First-principles data

| compound | symmetry | case | expt. | method | remark | result |
|---|---|---|---|---|---|---|
| SrCuSb | P63/mmc | on the lattice of CaCuSb | - | vdW-DF-cx | - | density of states within about 0.2 eV of the Fermi energy 0.045 states/eV per atom |
| Fe₂CoPt₂Ni | P4mm, no. 99 | - | - | DFT (LDA) | - | density of states within about 0.2 eV of the Fermi energy 1.106 states/eV per atom; spin polarization near the Fermi level -66.65 %; max. atomic spin moment ms 2.836 μ_B |
| K₄Au₄SnGe | C2, no. 5 | - | - | AM05 | - | density of states within about 0.2 eV of the Fermi energy 0.252 states/eV per atom |
| Mo₂Ru₇Co | P3m1, no. 156 | - | - | DFT-r2SCAN | - | density of states within about 0.2 eV of the Fermi energy 0.905 states/eV per atom; spin polarization near the Fermi level -3.49 %; max. atomic spin moment ms 1.577 μ_B |
| Hg₇Ag₂ | P3̄1m, no. 162 | - | - | BEEF-vdW | doubtful: it relaxed to a cell whose proportions differ from the given one's by over 8% | density of states within about 0.2 eV of the Fermi energy 0.370 states/eV per atom |
| hcp iron | - | under +3.6% shear between [112̄0] and [11̄00] | - | AM05 | - | density of states within about 0.2 eV of the Fermi energy 1.188 states/eV per atom; ⟨vF⟩ 3.648 10⁵ m/s |
| UAsTe | P4/nmm | - | UAsTe (I4/mmm): ordered moment = 1.59 μB (for U, 4.2 K, neutron powder diffraction) | AM05+SOC | - | density of states within about 0.2 eV of the Fermi energy 1.900 states/eV per atom; max. atomic spin moment ms 1.685 μ_B; maximum absolute local orbital moment 2.781 μ_B |
| MgScAl₆ | P4/mmm, no. 123 | +0.5% (001) biaxial strain | - | revTPSS | - | density of states within about 0.2 eV of the Fermi energy 0.414 states/eV per atom; strain energy Es 0.443 meV/atom; average in-plane stress (tensile positive) 0.858 GPa |
| Zr₂Rh₂GaAl | P6̄m2, no. 187 | - | - | DFT-HSE06 | - | density of states within about 0.2 eV of the Fermi energy 0.454 states/eV per atom |
| Ta₅Au₃ | P4/mmm, no. 123 | - | - | DFT-HSE06 | - | density of states within about 0.2 eV of the Fermi energy 0.492 states/eV per atom |
| niobium monosulfide | P6̄m2, no. 187 | under uniaxial strain of -0.75% in the [11̄00] direction | - | HISS | - | density of states within about 0.2 eV of the Fermi energy 0.500 states/eV per atom; ⟨vF⟩ 7.260 10⁵ m/s; strain energy Es 0.611 meV/atom; stress along the uniaxial loading direction (positive for tension) -1.861 GPa |
| Cr₅Fe₃ | Cmmm, no. 65 | - | - | mTASK | doubtful | density of states within about 0.2 eV of the Fermi energy 0.718 states/eV per atom; spin polarization near the Fermi level -22.10 %; max. atomic spin moment ms 3.262 μ_B |
| SrMgAg₅ | I4̄m2, no. 119 | +0.5% (001) biaxial strain | - | DFT-r2SCAN | - | density of states within about 0.2 eV of the Fermi energy 0.365 states/eV per atom; strain energy Es 0.387 meV/atom; average in-plane stress (tensile positive) 0.623 GPa |
| tungsten digermanide | I4/mmm, no. 139 | +1.2% (001) biaxial strain | - | optB88-vdW | - | density of states within about 0.2 eV of the Fermi energy 0.326 states/eV per atom; ⟨vF⟩ 4.241 10⁵ m/s; strain energy Es 4.940 meV/atom; average in-plane stress (tensile positive) 4.022 GPa |
| In₃Se₄ | R3̄m, no. 166 | - | - | r2SCAN+D3(BJ) | - | density of states within about 0.2 eV of the Fermi energy 0.154 states/eV per atom |
| B4PBiSb2 | Pmm2 | - | - | DFT-PBEsol | - | density of states within about 0.2 eV of the Fermi energy 0.024 states/eV per atom |
| NiAgCu₆ | Pmm2, no. 25 | +1% (010) biaxial strain | - | r2SCAN+SOC | - | density of states within about 0.2 eV of the Fermi energy 0.380 states/eV per atom |
| Sn₄CdTe₅ | I4, no. 79 | - | - | DFT-PBEsol | - | density of states within about 0.2 eV of the Fermi energy 0.129 states/eV per atom |
| Co₄Pt₅Cu | P4/mmm, no. 123 | +3% (001) biaxial strain | - | DFT-HSE06 | - | density of states within about 0.2 eV of the Fermi energy 0.369 states/eV per atom; spin polarization near the Fermi level -39.39 %; max. atomic spin moment ms 2.402 μ_B |
| MgCo₂B₂ | I4/mmm, no. 139 | - | - | TM | - | density of states within about 0.2 eV of the Fermi energy 0.294 states/eV per atom |
| V₂WCr₂ | R3̄m, no. 166 | - | - | DFT-r2SCAN | - | density of states within about 0.2 eV of the Fermi energy 0.558 states/eV per atom |
| Cu₃AgSn₅ | I4̄m2, no. 119 | using the Cu₃AgIn₅ cell parameters | - | DFT-PBEsol | doubtful | density of states within about 0.2 eV of the Fermi energy 0.344 states/eV per atom |
| TiPtTe4 | P2/m | - | - | r2SCAN+D3(BJ) | - | density of states within about 0.2 eV of the Fermi energy 0.511 states/eV per atom |
| Ti2NbPt | Ama2 | - | - | DFT-r2SCAN | - | density of states within about 0.2 eV of the Fermi energy 0.734 states/eV per atom |